Simulation summary

Calculations on Mo3WSe12 (space group Pm) with HSE06@PBE (remark: doubtful: the step to a band edge, which was taken from another method's bands, may not hold here) yield a computed E_gap of 0.8 eV. Calculations on PbTi2SiO8 (space group P3m1) (at 4 GPa) with LDA yield a computed E_gap of 2.6 eV. Calculations on GaInO3 II (-1.5% biaxial strain in the (11-20) plane) with WC yield a computed E_gap of 1.7 eV. As measured, unstrained GaInO3 (β-Ga2O3 type, C2/m) has a band gap of 3.3 eV (approximate). Calculations on AuRbSe (space group Cmcm) with HSE06@PBE yield a computed E_gap of 2.6 eV. Calculations on SiO2 (space group Ima2) with PBE+D3 (remark: doubtful: it relaxed to a cell whose proportions differ from the given one's by over 8%) yield a computed E_gap of 6.1 eV. In the lab, SiO2 (phase not stated) shows a band gap of 9.0 eV (300 K). With PBE+D3(BJ), we obtain for TiMoSe2Te2 (space group P-6m2) (+1.6% biaxial strain in the (0001) plane) a computed E_gap of 0.0 eV. Calculations on PtZrCo6Ge5 (space group P-6m2) with r2SCAN yield a computed E_gap of 0.0 eV. With vdW-DF-C09, we obtain for Ga2Hg2Mn (space group Fmmm) (on the lattice of MnHg2Sn2) a computed E_gap of 0.0 eV. Calculations on W6Nb (space group Fmmm) (+0.5% uniaxial strain along [001]) with PBE yield a computed E_gap of 0.0 eV. Calculations on Sc2InGaO6 (space group R3) (R3 order with 12% unlike pairs) with PBEsol yield a computed E_gap of 2.9 eV. With PBEsol0, we obtain for AlGaN2 (space group P3m1) a computed E_gap of 4.8 eV. With PBEsol, we obtain for a 2D sheet of TiNiCdTe4 (+1.5% biaxial strain in its plane) a computed E_gap of 0.0 eV. With LDA, we obtain for Ge2Au2Te5 (space group P-3m1) (on the lattice of Ge2V2Te5) a computed E_gap of 0.0 eV. Calculations on NbZrHfVO8 (space group I-4) (at 3 GPa) with HSEsol yield a computed E_gap of 2.4 eV. With PBE, we obtain for ScGaLu2O6 (space group P-6m2) (+4.5% shear strain between [11-20] and [1-100]) a computed E_gap of 3.0 eV. With LDA, we obtain for SiC (space group R-3m) a computed E_gap of 0.3 eV. In the lab, SiC (6H) shows a band gap of 3.0 eV (indirect, approximate). With PBE+D3(BJ), we obtain for gamma-TeO2 (+2.4% uniaxial strain along [100]) a computed E_gap of 2.9 eV. When unstrained TeO2 (α, P41212) is measured, the optical gap is 3.75 eV. Calculations on AlLaO3 (space group P3m1) with PBE0@PBE yield a computed E_gap of 4.2 eV. In the lab, AlLaO3 (rhombohedral perovskite, R-3c) shows a band gap of 5.5 eV (single crystal, 300 K, VUV optical absorption). With r2SCAN, we obtain for δ3-MoN (-0.5% biaxial strain in the (0001) plane) a computed E_gap of 0.0 eV. Experimentally, unstrained MoN (P63mc) has a band gap of 0 eV (a metal, no gap). With PBE, we obtain for Al2GeSiO7 (space group Cm) a computed E_gap of 3.5 eV. Calculations on Zn2Mg (space group C2/c) with revTPSS yield a computed E_gap of 0.0 eV. As measured, Zn2Mg (P63/mmc) has a band gap of 0 eV (metallic, no gap). With HSE06@PBE, we obtain for chalcopyrite GaInP2 (+3% biaxial strain in the (001) plane) a computed E_gap of 1.5 eV. In experiments on GaInP2 (phase not stated), the band gap is 1.83 eV (p-type). With HSE06, we obtain for ScAlN2 (space group P3m1) (on the lattice of GaAlN2) a computed E_gap of 3.8 eV. Calculations on a 2D sheet of SnZrSe4 (-1.5% biaxial strain in its plane) with SCAN yield a computed E_gap of 0.0 eV. With PBEsol, we obtain for Ta3Mn3Al2 (space group R3m) (on the lattice of V3Mn3Al2) a computed E_gap of 0.0 eV. With PBE+D3(BJ)-ATM, we obtain for MoSi2-type AlAu2 (at 16 GPa) a computed E_gap of 0.0 eV. Experiment gives AlAu2 (phase not stated) at ambient pressure a band gap of 0 eV (metallic, no gap). Calculations on InTlSe2 (space group I4/mcm) with HSE06 yield a computed E_gap of 0.8 eV. In the lab, InTlSe2 (I4/mcm) shows a band gap of 1.1 eV. With PBEsol+U, we obtain for MgMnSeTe (space group Pmm2) (remark: not the ground state) a computed E_gap of 1.2 eV. With HSE06+D3(BJ), we obtain for Bi8Se9 (space group R-3m) (on the lattice of Bi8Te9) a computed E_gap of 0.0 eV. With PBEsol+D3, we obtain for Li2AgSb (space group Cmcm) a computed E_gap of 0.0 eV. With PBE, we obtain for Zr2HfGeO8 (space group P-42m) (at 7.5 GPa) a computed E_gap of 4.1 eV. With PBEsol+U, we obtain for wurtzite HgTe (space group P63mc) a computed E_gap of 0.0 eV. When HgTe (zincblende, F-43m) is measured, the band gap is 0.0 eV (298 K, zero-gap, direct).